Computed values

## ordered In$_{0.5}$Ga$_{0.25}$Al$_{0.25}$N (Cm, No. 8), biaxially strained by +0.8% in the (001) plane
PET-OMat-S (machine-learned potential) results
volume: 14 Å³/atom

## cubic WO$_{3}$, under biaxial strain of +3% in the (001) plane, other dimensions fixed
DFT (PBE) results
strain energy per atom: 45.96 meV per atom
mean biaxial stress (tension positive): 16.22 GPa

## AgKO (R3m, No. 160)
DFT (r2SCAN) results
calculated bandgap energy: 0.0 eV

## AlGa$_{2}$PAs$_{2}$ (I-4m2, No. 119)
DFT (PBE) results
remark: doubtful
average electronic part of the relative permittivity: 11.60
directionally averaged long-wavelength refractive index: 3.406

## SbO2Br (P4/mmm)
DFT (PBE) results
remark: doubtful
volume: 21 Å³/atom

## B2 AuLu (Pm-3m, No. 221), at the lattice parameters of YAu
PET-MAD-S 1.6 (machine-learned potential) results
v$_{L}$ (polycrystal): 2.825 km/s
polycrystalline transverse sound velocity: 1.428 km/s
Debye temperature Θ$_{D}$ from the average sound velocity: 166.9 K

## rock-salt InN (Fm-3m), +1.5% uniaxial strain along [001]
DFT (r2SCAN) results
volume: 13 Å³/atom
experiment: unstrained InN (P63mc): volume = 15.39 Å³/atom (diffraction)

## anatase-type SnO$_{2}$, uniaxially strained by -3% along [110]
DFT (PBEsol) results
lowest zone-center optical phonon frequency (negative if imaginary): 138.5 1/cm
average electronic part of the relative permittivity: 4.169
directionally averaged long-wavelength refractive index: 2.042
experiment: unstrained SnO2 (P42/mnm): refractive index = 1.997 (at 589 nm); unstrained SnO2 (rutile, P42/mnm): electronic permittivity = 3.92 (low temperature)

## CSi$_{3}$ (P3m1, No. 156)
BLYP results
volume: 16 Å³/atom

## hP12-WB$_{2}$ (P6$_{3}$/mmc, No. 194), biaxially strained by -2.4% in the (10-10) plane
DFT (PBE) results
volume: 9 Å³/atom
experiment: unstrained WB2 (P63/mmc): volume = 8.91 Å³/atom (diffraction)

## HfSiO$_{4}$ (F-43m, No. 216)
DFT (PBEsol) results
remark: doubtful
calculated bandgap energy: 4.9 eV
experiment: HfSiO4 (amorphous): band gap = 6.0 eV

## ordered W$_{0.25}$Mo$_{0.75}$Se$_{0.5}$Te$_{1.5}$ (P3m1, No. 156), uniaxially strained by +1.5% along [0001]
rVV10 results
cell length a: 3.531 Å
cell parameter along the c axis: 28.39 Å
mass per unit volume: 7.559 g/cm^3
average nearest-neighbor distance: 2.706 Å
distance from tungsten to the closest atom in its first coordination shell: 2.606 Å
maximum distance from W to its first-shell neighbors: 2.766 Å

## ordered Hf$_{0.5}$Zr$_{0.5}$N (P4/mmm, No. 123), uniaxially strained by -1% along [100]
rev-vdW-DF2 results
calculated bandgap energy: 0.0 eV

## InCu$_{2}$Ag (F-43m, No. 216), at p = 4 GPa
DFT (PBE) results
calculated bandgap energy: 0.0 eV

## ordered Hg$_{0.5}$Zn$_{0.5}$Te (P-4m2, No. 115)
DFT (PBE) results
E$_{f}$: -0.3 eV/atom

## ordered Al$_{0.25}$In$_{0.75}$P$_{0.5}$As$_{0.5}$ (Pm, No. 6)
DFT (PBEsol) results
cell length a: 5.866 Å
b lattice parameter: 4.146 Å
cell parameter along the c axis: 8.323 Å
mass per unit volume: 4.784 g/cm^3
average nearest-neighbor distance: 2.487 Å
lattice angle β of the conventional cell: 90.10 °

## ordered In$_{0.5}$Ga$_{0.5}$Sb$_{0.5}$As$_{0.5}$ (Cm, No. 8)
DFT (r2SCAN) results
volume: 29 Å³/atom

## TlCdAg$_{2}$ (Pmm2, No. 25)
DFT-LDA results
DOS within ~0.2 eV of E$_{F}$: 0.306 states/eV per atom
Fermi-surface average of v$_{F}$: 9.932 10⁵ m/s

## ordered Cs$_{0.5}$Rb$_{0.5}$I$_{4}$ (Pc, No. 7), biaxially strained by -2% in the (001) plane
HSE06@PBE results
calculated E$_{g}$^dir: 2.680 eV

## SnSi$_{5}$C$_{3}$Ge$_{3}$ (P3m1, No. 156)
DFT (r2SCAN) results
DOS within ~0.4 eV of E$_{F}$: 0.260 states/eV per atom

## In2AlBN4 (Pm)
PBE0@PBE results
calculated E$_{g}$^dir: 2.437 eV

## Pb$_{3}$Sr$_{4}$ (I-43d, No. 220)
PET-OMat-S (machine-learned potential) results
volume: 38 Å³/atom

## TeMoO$_{6}$ (Cmmm, No. 65)
PET-MAD-S 1.6 (machine-learned potential) results
lowest zone-center optical phonon frequency (negative if imaginary): -302.8 1/cm

## rhombohedral Al$_{4}$C$_{3}$ (R-3m, No. 166)
r²SCANh results
calculated E$_{g}$^dir: 2.978 eV